Crystal & Symmetry & Case & Method & Remark & Result & lab value \\
\hline
2H-tungsten diselenide & P63/mmc & +1.5% equibiaxial strain in (0001), other strain components zero & rev-vdW-DF2 & - & mean nearest-neighbor separation 2.556 Å; shortest W–neighbor distance in the first coordination shell 2.556 Å; d_max from W to its first coordination shell 2.556 Å & - \\
cobalt aluminide (CoAl) & P213 & - & PBEsol & - & min. optical phonon freq. at Γ (imag. as negative) 140.8 1/cm & - \\
PbCrO4 & Cmmm & biaxial ε∥ = -0.5%, (001) plane & PBEsol & - & net magnetic moment μ 0.33 Bohr magnetons per atom & - \\
ScIn5N6 & Pmm2 & - & optB88-vdW & - & electron effective mass 0.09 mₑ & - \\
BeLa2Sb2Te & P-6m2 & at 3 GPa & rev-vdW-DF2 & doubtful: the gap is so narrow that the bands may be inverted & electron effective mass 0.45 mₑ & - \\
ZrSi5N8 & I-4 & at the lattice parameters of GeSi5N8 & GFN1-xTB (tight binding) & - & min. optical phonon freq. at Γ (imag. as negative) 97.90 1/cm & - \\
NiBrCl & Cc & - & rev-vdW-DF2 & - & ΔHf -0.56 eV atom⁻¹ & - \\
InScAl2N4 & P3m1 & - & PBEsol & - & theoretical direct gap Eg,dir 1.574 eV & - \\
WMoSe4 & - & sheet, -2.4% biaxial strain in its plane & SevenNet-0 (machine-learned potential) & - & strain energy Es 16.07 meV/atom; mean normal membrane stress (tension positive) -3.518 N/m & - \\
rock-salt silver bromide & Fm-3m & - & LDA & - & electron effective mass 0.18 mₑ & electron mass = 0.29 m_e \\
rock-salt zinc oxide & Fm-3m & biaxial ε∥ = -0.5%, (001) plane & GW (G0W0@PBE) & - & theoretical band gap 2.14 eV & unstrained ZnO (P63mc): band gap = 3.34 eV \\
Cu3Fe5 & I4/mmm & - & r2SCAN & - & density of states N(E) averaged over approximately EF ± 0.2 eV 0.652 states/eV per atom; spin polarization near EF -57.45 %; largest on-site spin moment 2.847 Bohr magnetons & - \\
NiCoO2 & R-3m & biaxial ε∥ = +1.2%, (11-20) plane & PBE & - & net magnetic moment μ 0.25 Bohr magnetons per atom & - \\
AlBN2 & Pmm2 & at 3 GPa & r²SCAN+D3(BJ) & - & electron effective mass 0.46 mₑ & - \\
SnCdSi2O6 & C2/c & +2.4% equibiaxial strain in (001), other strain components zero & optB88-vdW & - & theoretical direct gap Eg,dir 2.921 eV & - \\
ordered ZnS0.5Se0.5 & P3m1 & - & PBE & doubtful: it includes the strain energy of another functional's geometry & ΔHf -0.73 eV atom⁻¹ & - \\
Hf4AlN3 & P63/mmc & - & PW91 & - & ΔHf -1.59 eV atom⁻¹ & - \\
ordered AlSe0.5S0.5 & P-6m2 & - & LDA & without LO-TO splitting & maximum zone-center phonon frequency (no LO-TO splitting) 487 1/cm & - \\
SnSSe & - & 2D sheet, biaxially strained in plane by +4.8% & MACE-MPA-0 (machine-learned potential) & - & strain energy Es 41.28 meV/atom; mean normal membrane stress (tension positive) 2.935 N/m & - \\
Ga3AlO6 & Cm & -0.75% uniaxial strain along [001] & PBE & - & lattice parameter along the a axis 12.42 Å; b-axis length 3.056 Å; c lattice constant 5.782 Å; mass density 5.163 g/cm3; mean nearest-neighbor separation 1.851 Å; shortest Ga–neighbor distance in the first coordination shell 1.841 Å & - \\
Ba4Ta2O9 & P63/m & +1.2% biaxial strain in the (0001) plane & PET-OMAD-S (machine-learned potential) & without LO-TO splitting & maximum zone-center phonon frequency (no LO-TO splitting) 768 1/cm & - \\
NbSc2SrO6 & R32 & - & PBEsol & - & min. optical phonon freq. at Γ (imag. as negative) -242.7 1/cm & - \\
Sn2Ni2La & I4/mmm & under 4 GPa pressure & r2SCAN & - & lattice parameter along the a axis 4.413 Å; c lattice constant 10.29 Å; mass density 8.178 g/cm3; mean nearest-neighbor separation 2.668 Å; shortest Sn–neighbor distance in the first coordination shell 2.487 Å; d_max from Sn to its first coordination shell 2.487 Å & Sn2Ni2La (CeAl2Ga2 type, I4/mmm) at ambient pressure: a = 4.461, c = 10.19 Å \\
ZnMg2Cl6 & C2/m & biaxial ε∥ = -1%, (100) plane & PBE+D3(BJ) & - & low-frequency dielectric constant 6.5 & - \\
B20 nickel monosilicide & P213 & uniaxial strain ∥ [001]: -1.2% & PET-OMat-S (machine-learned potential) & - & average volume per atom 11.4 Å³/atom & unstrained NiSi (Pnma): volume = 12.09 Å³/atom (diffraction) \\
ZnMgGeSb2 & P-6m2 & - & PET-MAD-S 1.6 (machine-learned potential) & - & Hill shear modulus 8.76 GPa; polycrystalline Young's modulus (Hill) 24.46 GPa; C11 70.28 GPa; C12 36.68 GPa; C13 23.23 GPa; C33 54.84 GPa & - \\
CsCl-type LiAu & Pm-3m & - & PET-OMAD-S (machine-learned potential) & without LO-TO splitting & maximum zone-center phonon frequency (no LO-TO splitting) 355 1/cm & - \\
ordered Zr0.5Ti0.5Se2 & P2/c & - & r2SCAN & without LO-TO splitting & maximum zone-center phonon frequency (no LO-TO splitting) 277 1/cm & - \\
cubic cesium antimonide & Fm-3m & - & PBEsol & - & electron effective mass 0.14 mₑ & - \\
nickel chloride (NiCl2) & C2/m & - & rev-vdW-DF2 & not the ground state & average volume per atom 19.5 Å³/atom & NiCl2 (R-3m): volume = 20.31 Å³/atom (diffraction) \\
WMnF6 & R-3 & biaxial ε∥ = -1.6%, (0001) plane & PBE & - & net magnetic moment μ 0.38 Bohr magnetons per atom & - \\
TlGaTe2 & I4/mcm & on the lattice of TlInTe2 & r2SCAN & - & mean nearest-neighbor separation 2.928 Å; average distance from the Ga site to its 4 nearest neighbors 2.690 Å & - \\